First-principles data

Sc2GeSiO7 (space group Cm)
functional: r2SCAN
E_f: -3.10 eV/atom

cubic perovskite SrRuO3, at 5 GPa
functional: LDA
net magnetization: 0.27 μB/atom
experiment: SrRuO3 (orthorhombic perovskite, Pnma) at ambient pressure: saturation moment per atom = 0.32 μB (single crystal, magnetization)

Ba2FeVO6 (space group Pmm2), -2.4% uniaxial strain along [100]
functional: LDA
DOS within ~0.2 eV of E_F: 0.245 states/eV per atom
degree of spin polarisation around E_F: -44.48 %
largest atomic spin magnetic moment: 3.154 μ_B

ordered W0.25Mo0.75Se2 (space group #25), +1.5% biaxial strain in the (010) plane, other dimensions held
functional: GLLB-SC
theoretical lowest direct bandgap: 1.481 eV

CeRu2Si2 (space group I4/mmm), -1.5% biaxial strain in the (001) plane, other dimensions held
functional: PBEsol
remark: without LO-TO splitting
ω_max(Γ): 412 cm^-1

Ba2ZrTiO6 (space group #123), +2.4% biaxial strain in the (001) plane
functional: PBE
electron effective mass m*: 0.67 mₑ

V2S5 (space group #139)
functional: PET-OMAD-S (machine-learned potential)
atomic volume: 28.2 Å³/atom

ordered W0.75Mo0.25Te2 (space group #25), -1.5% biaxial strain in the (010) plane
functional: rev-vdW-DF2
atomic volume: 24.9 Å³/atom

CrMoN2 (space group #164), -1.5% biaxial strain in the (0001) plane
functional: PBE
remark: doubtful
DOS within ~0.2 eV of E_F: 0.657 states/eV per atom
average v_F: 4.582 10⁵ m/s
elastic strain energy: 8.633 meV per atom
average in-plane stress (tensile positive): -10.52 GPa

PbBrI (space group #216), at 4 GPa
functional: HSE06
theoretical energy band gap: 2.84 eV

berthierite (FeSb2S4) (space group #62), +2.4% biaxial strain in the (001) plane, other dimensions held
functional: r2SCAN
average distance from each atom to its closest neighbor: 2.379 Å
shortest Fe–neighbor distance in the first coordination shell: 2.266 Å
largest Fe–ligand distance in the first coordination shell: 2.424 Å

V3InO6 (space group R3)
functional: PBE
atomic volume: 23.2 Å³/atom